Calculated properties

We ran r2SCAN+rVV10 on LaPtAsO (P4/nmm) and found that its cell volume per atom is 18 Å3/atom.
When Y3Zn2Si (P4/mmm) is calculated with HSE, the cell volume per atom is 22 Å3/atom.
When chalcopyrite CuAlSe2 (I-42d) (+2.25% uniaxial strain along [110]) is calculated with r²SCAN, the cell volume per atom is 22 Å3/atom. As measured, unstrained CuAlSe2 (I-42d) has a volume of 21.54 Å³/atom (diffraction).
We ran HSE12 on Be2Zn2TeSe3 (Pm) (+2% biaxial strain in the (100) plane) and found that its cell volume per atom is 22 Å3/atom.
When Ca₂NH (P3̄m1) is calculated with PET-MAD-S 1.6 (machine-learned potential), the cell volume per atom is 16 Å3/atom. In the lab, Ca2NH (Fd-3m) shows a volume of 16.28 Å³/atom (293 K, diffraction).
We ran r²SCAN on ScGaCO (R3̄m) and found that its cell volume per atom is 12 Å3/atom.
When V₂CGe (R3m) is calculated with GGA-PBEsol, the cell volume per atom is 11 Å3/atom.
We ran HSE on RbNaMgO2 (C2/c) (+3% biaxial strain in the (001) plane) and found that its cell volume per atom is 17 Å3/atom.
When SrRhO₃ (Imma) is calculated with HSE, the cell volume per atom is 12 Å3/atom.
We ran MACE-MPA-0 (machine-learned potential) on NaHO (Cmc2₁) and found that its cell volume per atom is 10 Å3/atom. Experiment gives NaHO (P21/m) a volume of 10.98 Å³/atom (diffraction).
We ran MACE-MPA-0 (machine-learned potential) on Zr6HfAl (P-6m2) and found that its cell volume per atom is 22 Å3/atom.
When V₂TaSn (Cmcm) ((001) biaxial strain, ε = -0.75%) is calculated with BEEF-vdW, the cell volume per atom is 16 Å3/atom.
When Mg₂ZnO₃ (I4/mmm) ([110] axis strained uniaxially by -2.4%) is calculated with rigid-ion Morse (force field), the cell volume per atom is 9 Å3/atom.
When AuInS₂ (P4̄m2) is calculated with DFT-LDA, the cell volume per atom is 23 Å3/atom.
We ran DFT-LDA on Hf₃C₂ (P3̄m1) and found that its cell volume per atom is 14 Å3/atom.
When TiSiTe (P4/nmm) is calculated with GGA-PBEsol, the cell volume per atom is 18 Å3/atom.
When RhCo2Al4 (R-3m) is calculated with HSE, the cell volume per atom is 13 Å3/atom.
We ran EAM (force field) on Ta₅W (P3̄m1) (4 GPa) and found that its cell volume per atom is 17 Å3/atom.
When RuOI₂ (Immm) is calculated with r2SCAN+rVV10, the cell volume per atom is 24 Å3/atom.
We ran GGA-PBEsol on scheelite-type ScVO₄ (I4₁/a) and found that its cell volume per atom is 10 Å3/atom. In experiments on ScVO4 (I41/amd), the volume is 11.72 Å³/atom (diffraction).
We ran vdW-DF-cx on Al₃P₂Sb (P4̄m2) and found that its cell volume per atom is 24 Å3/atom.
When L12 Fe₃Pt (Pm3̄m) is calculated with MEAM (force field), the cell volume per atom is 13 Å3/atom. When it is measured, the volume is 12.97 Å³/atom (diffraction).
When Ac₂AsH₂Br (P3̄m1) is calculated with PET-MAD-S 1.6 (machine-learned potential), the cell volume per atom is 23 Å3/atom.
We ran r2SCAN+D4 on Sb₂S₂Te (R3̄m) ((0001) biaxial strain, ε = +0.75%) and found that its cell volume per atom is 27 Å3/atom.